PbTiCSn (space group P3m1)
functional: rev-vdW-DF2
cell length a: 3.428 Å
cell parameter along the c axis: 25.22 Å
mass density: 7.489 g/cc
mean nearest-neighbour distance: 2.362 Å
minimum distance from Pb to its nearest neighbors: 2.857 Å
longest Pb bond length in the first coordination shell: 3.674 Å

ScNbAs2 (space group P-6m2), at 7.5 GPa
functional: DFT-PBEsol
cell length a: 3.579 Å
cell parameter along the c axis: 12.67 Å
mass density: 6.797 g/cc
mean nearest-neighbour distance: 2.582 Å

CaCdPI (space group Pmm2), at 1 GPa
functional: DFT-PBE
cell length a: 4.496 Å
unit cell dimension b: 4.719 Å
cell parameter along the c axis: 6.776 Å
mass density: 3.585 g/cc
mean nearest-neighbour distance: 2.694 Å
mean P-site bond distance (CN = 4): 2.610 Å

SrAl2HfO6 (space group P4/mmm), at 1.5 GPa
functional: DFT-PBE
cell length a: 3.709 Å
cell parameter along the c axis: 7.435 Å
mass density: 6.755 g/cc
mean nearest-neighbour distance: 1.992 Å
minimum distance from Hf to its nearest neighbors: 2.456 Å
longest Hf bond length in the first coordination shell: 2.623 Å

ordered W0.75Mo0.25O3 (space group P4/mmm), -0.5% biaxial strain in the (001) plane
functional: DFT-PBEsol
cell length a: 7.568 Å
cell parameter along the c axis: 3.806 Å
mass density: 6.396 g/cc
mean nearest-neighbour distance: 1.893 Å
minimum distance from W to its nearest neighbors: 1.892 Å
longest W bond length in the first coordination shell: 1.903 Å

Sr2Cu2SiGe (space group Pmm2)
functional: DFT-PBEsol
cell length a: 4.110 Å
unit cell dimension b: 4.607 Å
cell parameter along the c axis: 7.120 Å
mass density: 4.964 g/cc
mean nearest-neighbour distance: 2.663 Å
minimum distance from Sr to its nearest neighbors: 3.267 Å

Mg8CoNiO10 (space group P1)
functional: PBE+U
cell length a: 3.305 Å
unit cell dimension b: 3.319 Å
cell parameter along the c axis: 25.48 Å

Au2In6Sn (space group P-3m1)
functional: DFT-PBEsol
cell length a: 4.668 Å
cell parameter along the c axis: 24.14 Å
mass density: 8.758 g/cc
mean nearest-neighbour distance: 2.865 Å

wolframite-type ZnWO4, -1% uniaxial strain along [010]
functional: DFT-PBE
cell length a: 4.752 Å
unit cell dimension b: 5.760 Å
cell parameter along the c axis: 4.993 Å
mass density: 7.612 g/cc
mean nearest-neighbour distance: 1.893 Å
minimum distance from Zn to its nearest neighbors: 2.064 Å
lab value: ZnWO4 (P2/c): a = 4.698, b = 5.722, c = 4.928 Å (powder XRD, on the paper's own axes); unstrained ZnWO4 (sanmartinite, P2/c): density = 7.872 g/cm³ (X-ray density)

cubic CsPbBr3, +0.8% uniaxial strain along [111]
functional: DFT (r2SCAN)
cell length a: 5.947 Å
mass density: 4.578 g/cc
mean nearest-neighbour distance: 3.217 Å
minimum distance from Pb to its nearest neighbors: 2.974 Å
longest Pb bond length in the first coordination shell: 2.974 Å
mean lateral strain ε_lat: -0.316 %
lab value: unstrained CsPbBr3 (orthorhombic, Pnma): density = 4.86 g/cm³; unstrained CsPbBr3 (perovskite, Pm-3m): a = 5.874 Å (high-temperature form)

ordered CsI0.75Br0.25 (space group Im-3m), at 1.5 GPa
functional: DFT-PBE
cell length a: 8.890 Å
mass density: 4.690 g/cc
mean nearest-neighbour distance: 3.850 Å
minimum distance from Br to its nearest neighbors: 3.850 Å
longest Br bond length in the first coordination shell: 3.850 Å
ΔV/V: -10.40 %

ordered In0.75Al0.25N (space group Pc), +2% biaxial strain in the (001) plane
functional: DFT (r2SCAN)
cell length a: 5.665 Å
unit cell dimension b: 7.029 Å
cell parameter along the c axis: 5.820 Å
mass density: 6.126 g/cc
mean nearest-neighbour distance: 2.036 Å
minimum distance from In to its nearest neighbors: 2.135 Å

Sn3PbGe4Si4 (space group Cm), +0.5% uniaxial strain along [010]
functional: DFT (r2SCAN)
cell length a: 13.82 Å
unit cell dimension b: 4.200 Å
cell parameter along the c axis: 11.87 Å
mass density: 5.152 g/cc
mean nearest-neighbour distance: 2.474 Å
minimum distance from Ge to its nearest neighbors: 2.385 Å

ScCr2Si2 (space group P2/c)
functional: DFT-PBE
cell length a: 5.040 Å
unit cell dimension b: 7.641 Å
cell parameter along the c axis: 7.449 Å
lattice angle β of the conventional cell: 90.10 degrees

Mg2VFe3O8 (space group C2/m)
functional: PBE+U
cell length a: 10.46 Å
unit cell dimension b: 6.022 Å
cell parameter along the c axis: 6.037 Å
lattice angle β of the conventional cell: 125.0 degrees

GaAlNP (space group P3m1)
functional: DFT-PBEsol
cell length a: 3.457 Å
cell parameter along the c axis: 5.808 Å
mass density: 3.913 g/cc
mean nearest-neighbour distance: 2.057 Å
minimum distance from Al to its nearest neighbors: 2.044 Å
longest Al bond length in the first coordination shell: 2.044 Å